First-principles data

| Formula | Symmetry | Theory | G-modulus [GPa] | Young's modulus [GPa] | Poisson's ratio | D_calc [g cm⁻³] | Bulk modulus [GPa] | A_U | expt. |
|---|---|---|---|---|---|---|---|---|---|
| ScNiPtZn | I-4m2 | r2SCAN meta-GGA | 59.2 | 158 | 0.33 | 10.4 | 155 | 1.2 | - |
| Mg8Rh2Ga | C2/m | r2SCAN meta-GGA | 29.7 | 76.6 | 0.29 | 3.87 | 60.2 | 2.4 | - |
| TiPd5P | P4/mmm | r2SCAN meta-GGA | 61.5 | 166 | 0.35 | 9.71 | 187 | 0.63 | - |
| K3PuO4(OH)2·2H2O | P2_1/c | r2SCAN meta-GGA | 15.1 | 39.5 | 0.31 | 3.79 | 33.6 | 1.0 | - |
| Y5Sc4Pt4 | I4/m | r2SCAN meta-GGA | 21.3 | 58.9 | 0.38 | 7.71 | 83.7 | 0.14 | - |
| indium(II) selenide | C2/m | r2SCAN+rVV10 | 10.1 | 26.7 | 0.33 | 5.41 | 21.9 | 14 | bulk modulus = 44 GPa (equation-of-state fit); InSe (rhombohedral, R3m): density = 5.53 g/cm³ |
| La3Ru2Zn4 | C2/m | r2SCAN meta-GGA | 19.4 | 52.9 | 0.36 | 7.35 | 61.5 | 0.75 | - |
| Ti2NbSi6 | C222 | r2SCAN meta-GGA | 141 | 328 | 0.16 | 4.65 | 162 | 0.15 | - |
| epsilon-iron(III) oxyhydroxide | - | r2SCAN+U | 90.9 | 226 | 0.24 | 4.43 | 144 | 0.15 | bulk modulus = 135 GPa (synchrotron X-ray diffraction); FeO(OH) (goethite, Pnma): density = 4.28 g/cm³ (natural mineral, given as specific gravity) |
| zinc manganese oxide | I4_1/a | r2SCAN+U | 58.5 | 158 | 0.35 | 5.30 | 173 | 1.0 | ZnMn2O4 (I41/amd): bulk modulus = 197 GPa; ZnMn2O4 (hetaerolite, tetragonal, I41/amd): density = 5.18 g/cm³ (specific gravity of mineral) |
| CuMnTeS | R3m | r2SCAN meta-GGA | 10.7 | 30.3 | 0.41 | 4.99 | 58.8 | 1.9 | - |
| BaCa2MgAg4 | R-3m | r2SCAN meta-GGA | 7.2 | 19.9 | 0.38 | 5.12 | 26.3 | 2.7 | - |
| C10H12N2NiO6S2 | P-1 | r2SCAN+rVV10 | 13.8 | 35.8 | 0.30 | 2.04 | 22.4 | 5.1 | - |
| Ni4RhZn5 | P4/mmm | r2SCAN meta-GGA | 50.4 | 138 | 0.37 | 9.26 | 175 | 16 | - |
| Cu2TiSn | P4/mmm | r2SCAN meta-GGA | 57.8 | 150 | 0.30 | 7.93 | 124 | 0.50 | - |
| SrCu2In | R-3m | r2SCAN meta-GGA | 23.8 | 61.9 | 0.30 | 5.91 | 48.6 | 1.7 | - |
| Mg5Al2 | Ibam | r2SCAN meta-GGA | 25.1 | 64.2 | 0.28 | 1.96 | 48.0 | 0.07 | - |
| Mg2In7 | P-31m | r2SCAN meta-GGA | 6.2 | 17.7 | 0.42 | 6.30 | 27.4 | 12 | - |
| double perovskite barium erbium niobate | - | r2SCAN meta-GGA | 91.0 | 228 | 0.25 | 7.02 | 154 | 0.19 | - |
| La6N5S | C2/m | r2SCAN meta-GGA | 58.8 | 151 | 0.29 | 6.55 | 118 | 0.09 | - |
| Co5Ge7 | I4mm | r2SCAN meta-GGA | 94.7 | 238 | 0.26 | 8.16 | 163 | 0.13 | - |
| Fe2CoGe | F-43m | r2SCAN meta-GGA | 76.4 | 201 | 0.31 | 8.76 | 179 | 3.0 | - |
| La2PtAl3 | P63/mmc | r2SCAN meta-GGA | 43.4 | 111 | 0.28 | 7.19 | 83.0 | 0.26 | - |
| thulium monobismuthide | Fm-3m | r2SCAN+rVV10 | 40.7 | 101 | 0.24 | 10.6 | 63.7 | 1.0 | - |